GW (G0W0@LDA) run on CaTiO3 [P4mm] finished: calculated bandgap energy = 4.09 eV; vs experiment: CaTiO3 (Pnma): band gap = 3.5 eV (powder)
GGA-PBEsol run on ordered LiTa0.5Nb0.5O3 [R-3, rhombohedral], +2% (0001) biaxial strain finished: calculated bandgap energy = 2.70 eV
GGA-PBE run on ordered K0.5Li0.5NbO3 [R3m, rhombohedral], ordered R3m structure with 20% unlike-atom pairs finished: calculated bandgap energy = 0.62 eV
LDA run on Co2Ni3Si10 [R-3m], +1% uniaxial strain along [0001] finished: calculated bandgap energy = 0.00 eV
GGA-PBE run on LuBiAl2O6 [P4/mmm, tetragonal], in the LuYAl2O6 lattice finished: calculated bandgap energy = 2.98 eV
r²SCAN run on TaNbCN [P-6, hexagonal], uniaxial strain ε = +2% along [0001] finished: calculated bandgap energy = 0.00 eV
PBE0 run on GaB3P4 [Cm, monoclinic] finished: calculated bandgap energy = 1.89 eV
HSE06@PBE run on cadmium sulfide [P63mc, hexagonal] finished: calculated bandgap energy = 2.02 eV; vs experiment: CdS (phase not stated): band gap = 2.4 eV (bulk macrocrystals)
r²SCAN run on ZnCuOS [Pmmm, orthorhombic] finished: calculated bandgap energy = 0.00 eV
optB88-vdW run on strontium carbide-II [C2/c, monoclinic], uniaxial ε_[001] = -3%, ε_⊥ = 0 finished: calculated bandgap energy = 1.93 eV
PW91 run on CoAl2 [C2/c, monoclinic], in the CoIn2 lattice finished: calculated bandgap energy = 0.00 eV
HSE run on SnGe2O6 [C222] finished: calculated bandgap energy = 4.45 eV
optB86b-vdW run on ZrMoN2 [P-3m1, trigonal], biaxially strained by +3% in the (11-20) plane, cell otherwise fixed finished: calculated bandgap energy = 0.00 eV
HSE06@PBE run on ordered PbHf0.5Zr0.5O3 [P4/mmm, tetragonal], at 8 GPa finished: calculated bandgap energy = 3.51 eV
HSE run on ScGe2SbTe5 [P3m1, trigonal] finished: calculated bandgap energy = 0.64 eV
HSE run on W2S3Se [Pmm2] finished: calculated bandgap energy = 1.40 eV
revPBE run on ordered Ga0.5In0.5N [P3m1, trigonal] finished: calculated bandgap energy = 0.49 eV; vs experiment: Ga0.5In0.5N (alloy, wurtzite, P63mc): band gap = 1.75 eV (film, 295 K, optical absorption)
LDA run on ordered In0.75Al0.25As [Pmmm, orthorhombic], in the In3AlSb4 lattice finished: calculated bandgap energy = 0.00 eV
LDA run on YAl2BN4 [P3m1, trigonal] finished: calculated bandgap energy = 0.00 eV
PBEsol+D3(BJ) run on elpasolite Cs2NaBiF6 [Fm-3m, cubic] finished: calculated bandgap energy = 4.98 eV
r2SCAN0 run on NaGdO2 [I41/amd, tetragonal] finished: calculated bandgap energy = 6.10 eV
GW (G0W0@PBE) run on GaAl2Sb3 [P3m1, trigonal] finished: calculated bandgap energy = 0.82 eV
RPBE run on bismuth niobate [I-4m2, tetragonal], at 5 GPa finished: calculated bandgap energy = 0.92 eV; vs experiment: BiNbO4 (phase not stated) at ambient pressure: band gap = 2.6 eV
GGA-PBE run on ordered Sn0.25Si0.75O2 [Cmmm, orthorhombic] finished: calculated bandgap energy = 3.42 eV